Calculated properties

* TlLuO2 in P-3m1, #164: HSE06+D3 E_f -2.5 eV atom⁻¹
* rhombohedral double perovskite Ba2BiTaO6: HSE06 calculated minimum direct energy gap 3.61 eV; vs experiment: Ba2BiTaO6 (R-3): band gap 3.2 eV (film, 40 nm, optical absorption)
* Li3FeO4 in I-42m, #121: r2SCAN+U maximum local moment m_max 2.42 μB, magnetization 0.42 T, min(E_non-FM) − EFM 10 meV per magnetic atom
* K2CoMnS4 in P2/c, #13: r2SCAN E_f -1.0 eV atom⁻¹
* CaGdB8 in Cmmm, #65: r2SCAN bulk modulus B 166 GPa
* Ba3MoO6 in R-3, #148: a learned potential, which relaxed it where DFT didn't MLIP-optimized volume 18.03 Å3/atom, formation energy from geometry optimization with a machine learning interatomic potential alone -2.762 eV atom⁻¹, energy above hull (E_hull) from relaxation with only a machine learning interatomic potential 78 meV/atom
* LaCoC2 in Amm2: r2SCAN shear modulus of elasticity 80 GPa, Young's modulus of elasticity 204 GPa
* Sc2Co3In in P63/mmc, #194: r2SCAN cell volume per atom 16 Å3/atom
* FeSe in P4/nmm: r2SCAN maximum local moment m_max 3.07 μB, magnetization 0.00 T, min(E_non-FM) − EFM -407 meV per magnetic atom
* Fe2CrSi in Fm-3m: PBE E_f -0.3 eV atom⁻¹
* KFe3O6·2H2O in P1, #1: r2SCAN+U (remark: the magnetic order is undecided) maximum local moment m_max 3.98 μB, magnetization 0.50 T, min(E_non-FM) − EFM -29 meV per magnetic atom
* O3-NaVO2: r2SCAN calculated minimum direct energy gap 0.58 eV
* Cu2MoSe4 in I-42m: r2SCAN cell volume per atom 24 Å3/atom
* Rb2MgBeF6 in Fm-3m, #225: r2SCAN0 magnetization M 0.0 μB/atom
* Cs4Au2O in I4/mmm: r2SCAN+rVV10 magnetization M 0.0 μB/atom
* V2SiS4 in Fd-3m, #227: r2SCAN E_f -1.0 eV atom⁻¹